DFT results

| crystal | symmetry | case | observed | method | average volume per atom [Å^3/atom] |
|---|---|---|---|---|---|
| triclinic Ti₂Mo₈AlNi | P-1 | - | - | r²SCAN | 15 |
| tetragonal B₂AsP | P-4m2 | - | - | r²SCAN | 13 |
| monoclinic La₂CoSiGe | Cm | -1.6% uniaxial deformation along [100] | - | GGA-PBEsol | 22 |
| monoclinic TaSn₂S₆ | C2/m | - | - | rVV10 | 23 |
| orthorhombic Fe₃Pt₂PdNi₆ | Pmm2 | under 2.5 GPa pressure | - | EAM (force field) | 12 |
| orthorhombic Al₂NP | Pmma | - | - | BEEF-vdW | 15 |
| monoclinic Ti₄CoNiAl₅ | Pm | -2% (010) biaxial strain | - | r²SCAN | 15 |
| rhombohedral InAl₄PAs₄ | R3m | - | - | DFT-LDA | 23 |
| monoclinic La₂Ni₄Sb₂CN | C2/m | -0.75% uniaxial deformation along [010] | - | PET-OMAD-S (machine-learned potential) | 16 |
| triclinic Al₄SiGeS₁₀ | P1 | - | - | PET-OMat-S (machine-learned potential) | 25 |
| tetragonal Mo₂Ag₂CuAl₃ | P4mm | - | - | EAM (force field) | 16 |
| C9H9ClN2O2 | P-1 | +2.4% biaxial strain in the (001) plane | unstrained C9H9ClN2O2 (P-1): volume = 10.20 Å³/atom (298 K, diffraction) | r²SCAN+D3(BJ)-ATM | 10 |
| orthorhombic TaW₃Se₈ | Pmm2 | +0.8% (010) biaxial strain | - | r²SCAN+D3(BJ) | 21 |
| cubic V₂WFe | Fm-3m | - | - | MACE-MPA-0 (machine-learned potential) | 13 |
| La2Li3AlGe4 | P-4m2 | - | - | PET-OMat-S (machine-learned potential) | 20 |
| trigonal In₃AlNAs₃ | P3m1 | +2.4% (0001) biaxial strain | - | HSE | 24 |